First-principles data

Within r2SCAN, the (0001) surface of Co3Ta (space group #194) (6.2 Å thick layer) is found to have a net magnetic moment of 0.6 μB per atom.

B2 IrYb was studied in r2SCAN, where its lattice constant a equals 3.355 Å, its density equals 16.06 g/cm³, its mean distance to the nearest neighbour equals 2.906 Å and its shortest distance between two atoms equals 2.906 Å. When it is measured, a = 3.346 Å (diffraction).

Ag6Al6Ca (space group #12) was studied in optB88-vdW, where its density of states within about 0.4 eV of the Fermi level equals 0.300 states/eV per atom.

Within HISS+SOC, the (100) surface of CaSnO3 (space group Pnma) (11.4 Å film) is found to have a theoretical smallest direct gap of 4.095 eV.

Ga4In4P5Sb2Si (space group #8) (pair in the close arrangement) was studied in r2SCAN (remark: doubtful), where its interaction energy of the pair (negative for attraction) equals -0.392 eV.

Within optPBE-vdW, the (100) surface of Pd2Ge3 (space group Pnma) (8.4 Å film) is found to have a work function of 4.9 eV.

Within N12, VIn31 (space group I4/mmm) is found to have a density of states within about 0.4 eV of the Fermi level of 0.510 states/eV per atom, a spin polarisation near the Fermi level of 6.50 % and a largest spin moment on one atom of 2.283 μB.

Within TM, a (10-10) film of TiPdIn (about 8 Å thick) (remark: doubtful: the average over energy may be far from the value at the Fermi level itself, and can even change the other way) is found to have a density of states within about 0.2 eV of the Fermi level of 1.188 states/eV per atom.

Within PET-MAD-S 1.6 (machine-learned potential), AgBaGa3Hg (space group #194) is found to have a formation energy of -0.3 eV per atom.

The (1 1 0) surface of In3Mg2Pd2 (space group #12) (7.8 Å thick layer) was studied in LDA (remark: doubtful: the cells may differ in a second way, such as a distortion that only some of them made, so their differences needn't come from the stated change), where its work function equals 4.0 eV.

Within r2SCAN, Ba(Sr) (next to 1 Au and 2 Pd) in AuPd5Sr8 (space group #82) (1 of 16 replaced) is found to have a lattice constant a of 9.461 Å, a lattice constant c of 9.412 Å, a mean distance from the doped site to its 3 nearest neighbours of 3.131 Å and a change in volume per atom of 0.878 %.

Within rMS-RPBEl, As(Se) (4-fold site) in Cr4Se8Ti (space group #164) (1 of 16 replaced) is found to have a density of states within about 0.4 eV of the Fermi level of 0.322 states/eV per atom, a spin polarisation near the Fermi level of 50.43 %, a net spin moment of the cell of 22.55 μB and a largest spin moment on one atom of 3.034 μB.

Within PET-OMat-S+D3(BJ) (machine-learned potential), Br2HfS2 (space group #12) is found to have a formation energy of -1.4 eV per atom.

Within HSE06, ordered Ta0.375Nb0.625Co (space group #8) (remark: doubtful: it includes the strain energy of another functional's geometry) is found to have a formation energy of 0.1 eV per atom.

Within r2SCAN, Ni(Cu) in CuK2P (space group #63) (1 of 8 replaced) is found to have a theoretical widest gap near the Fermi level of 0.532 eV and a theoretical gap between filled and empty levels of 0.532 eV.

Within r2SCAN, N(O) in a sheet of O3Te (1 of 24 replaced) is found to have a substitution energy of 4.5 eV.

Within rev-vdW-DF2, W(Mo) in Co3MoRu4 (space group #35) (1 of 4 replaced) is found to have a density of states within about 0.4 eV of the Fermi level of 1.196 states/eV per atom, a spin polarisation near the Fermi level of -1.26 %, a net spin moment of the cell of 7.235 μB and a largest spin moment on one atom of 0.634 μB.

Within rVV10, Mo3S2Se4 (space group #8) is found to have a formation energy of -0.7 eV per atom.

Within HSE06, O(i) (q = 0) in Mn3O8Te (space group #3) (supercell of 24 atoms) is found to have a net spin moment of the cell of 22 μB and a largest spin moment on one atom of 3.509 μB.

Rh(Au) in Au2Ti (space group #139) (1 of 18 replaced) was studied in r2SCAN+rVV10, where its density of states within about 0.4 eV of the Fermi level equals 0.501 states/eV per atom, its spin polarisation near the Fermi level equals 23.72 %, its net spin moment of the cell equals 2.525 μB and its largest spin moment on one atom equals 0.508 μB.

Sn(Hf) in HfTe3 (space group #11) (doped with 25% tin) was studied in rVV10, where its density of states within about 0.4 eV of the Fermi level equals 0.544 states/eV per atom.

Within PBEsol, NbWMo3 (space group I4mm) is found to have a density of states within about 0.2 eV of the Fermi level of 0.485 states/eV per atom.

The (11-20) surface of MgSn4Te5 (space group #166) (8.8 Å thick layer) was studied in vdW-DF-cx (remark: doubtful: it includes the strain energy of another functional's geometry), where its surface energy equals 0.4 J/m².

Au substituting for Nb (site 2 of 2) in NbIr (space group Pmma) (1 in 12) was studied in r2SCAN+SOC (remark: doubtful: it includes the strain energy of another functional's geometry), where its substitution energy equals 1.2 eV.